Calculated properties

compound	space group	system	experiment	functional	volume [A^3/atom]
vacancy-ordered double perovskite Cs₂HfI₆	-	-	volume = 43.46 Å³/atom (diffraction)	r2SCAN	46
LiPN2	I-42d	at 20 GPa	LiPN2 (I-42d) at ambient pressure: volume = 9.31 Å³/atom (diffraction)	PBEsol	8
WGeC2	R3m	-	-	PBEsol	12
3C-Ag	-	external pressure of 5 GPa	Ag (Fm-3m) at ambient pressure: volume = 17.05 Å³/atom (293 K, diffraction)	PBEsol	16
Hf4CN3	Pm-3m	-	-	revPBE	12
trigonal AlBN₂	#156	-	-	PET-OMAD-S (machine-learned potential)	8
Zn2STe	P3m1	at 1 GPa	-	LDA	22
L11 PtCu	#166	ε_biax = +2% in the (0001) plane	-	PET-MAD-S 1.6 (machine-learned potential)	14
tetragonal InAl₂PAs₂	#119	ε_biax = +1.5% in the (001) plane	-	PBEsol	24
LaRh3B	Pm-3m	-	volume = 15.27 Å³/atom (diffraction)	r2SCAN	15
cubic NaSbF₆	#225	uniaxially strained by +1.5% along [111]	unstrained NaSbF6 (Fm-3m): volume = 17.13 Å³/atom (diffraction)	LDA	17
rhombohedral NaTaN₂	#166	-	-	PBE	12
trigonal MgZn₂S₂Te	#156	-	-	PBE	24
tetragonal Ca₃BN₃	#123	ε_biax = -3.6% in the (001) plane	unstrained Ca3BN3 (P4/mmm): volume = 14.78 Å³/atom (diffraction)	PBEsol	14
hexagonal CdTe	-	-	CdTe (F-43m): volume = 34.01 Å³/atom (diffraction)	PBE	36
niningerite (MgS)	-	ε_biax = +2% in the (001) plane	unstrained MgS (Fm-3m): volume = 17.61 Å³/atom (diffraction)	MS2	18